First-principles data

formula & symmetry & system & method & remark & result & experimental value \\
\hline
InGa3BAs5 & R3m & - & r2SCAN & - & volume 22.1 Å³ per atom & - \\
ZrNbV4 & F-43m & +0.5% uniaxial strain along [111] & HSE06 & - & calculated band gap 0.00 eV & - \\
In2Ga2NAs3 & Cm & - & optB86b-vdW & doubtful: it includes the strain energy of another functional's geometry & energy of mixing from Ga4NAs3 and In4NAs3 in the Cm structure -18.41 meV/atom & - \\
YHfPdCu & F-43m & - & r²SCAN+SOC & - & calculated band gap 0.00 eV & - \\
Na2YSbSe4 & P2/m & - & PBEsol & - & calculated band gap 1.12 eV & - \\
Cs3RbN6I2 & P4 & - & rMS-RPBEl & - & mean electron mass 0.77 electron masses & - \\
Ge3SeS5 & P3m1 & - & SG4 & doubtful: it includes the strain energy of another functional's geometry & energy of formation -0.24 eV per atom & - \\
CoNiZnGe & I-4m2 & - & LDA & doubtful: it includes the strain energy of another functional's geometry & energy of formation -0.25 eV per atom & - \\
Sr2SnI6 & C2/m & +3% biaxial strain parallel to (001) & PET-OMat-S+D3(BJ) (machine-learned potential) & without LO-TO splitting & top optical phonon 138 cm⁻¹ & - \\
CuAlSnTe4 & I-4 & - & MACE-MPA-0 (machine-learned potential) & - & bulk modulus 28 GPa & - \\
magnesium scandium selenide (MgSc2Se4) & R-3m & - & M06-SX & - & calculated smallest direct gap 3.052 eV & MgSc2Se4 (Fd-3m): optical gap = 2.3 eV (a weak edge, below a stronger one near 2.8 eV, at 295 K, from a Tauc plot of absorption, on a powder) \\
PtPdNi2Si2 & P3m1 & - & HSEsol & - & density of states within about 0.2 eV of the Fermi level 0.279 states/eV per atom & - \\
CaPdBi2O6 & R3 & - & PBEsol & doubtful & static permittivity 34.4 & - \\
Li4Se3S & P3m1 & shear strain of +1.8% between the [0001] and [11-20] directions & HSE06 & without LO-TO splitting & top optical phonon 376 cm⁻¹ & - \\
B2 cobalt monoaluminide & Pm-3m & +1% biaxial strain parallel to (111) & MACE-MPA-0 (machine-learned potential) & - & energy relative to the unstrained cell 2.974 meV/atom; mean in-plane stress, positive in tension 4.025 GPa & - \\
SrInO6I & P312 & - & LDA & - & calculated band gap 2.21 eV & - \\